Computed values

formula & space group & system & method & remark & highest-frequency Γ mode without LO–TO splitting [cm^-1] & lab value \\
\hline
cubic SrF$_{2}$ & Fm$\bar{3}$m & (110) biaxial strain, ε = +1% & DFT-r2SCAN & without LO-TO splitting & 290 & unstrained SrF2 (fluorite, Fm-3m): highest zone-centre phonon = 383 cm⁻¹ (300 K) \\
Be$_{2}$Cd$_{3}$S$_{4}$Te & I$\bar{4}$m2 & - & DFT-PBEsol & without LO-TO splitting & 523 & - \\
SrMg$_{2}$CdH$_{8}$ & P$\bar{3}$m1 & - & PET-OMat-S (machine-learned potential) & without LO-TO splitting & 1366 & - \\
WSeTe & - & sheet & DFT-r2SCAN & without LO-TO splitting & 281 & - \\
ScInAlN$_{3}$ & P3m1 & - & DFT (LDA) & without LO-TO splitting & 677 & - \\
CaMnAsBi & I4/mmm & - & PET-OMat-S (machine-learned potential) & without LO-TO splitting & 210 & - \\
MnAu2 & I4/mmm & - & DFT-PBE & without LO-TO splitting & 174 & - \\
hexagonal diamond Si & - & uniaxially strained by +1.6% along [0001] & DFT-PBEsol & without LO-TO splitting & 501 & unstrained Si (4-layer polytype, P63/mmc): highest zone-centre phonon = 516 cm⁻¹ (powder, Raman at room temperature) \\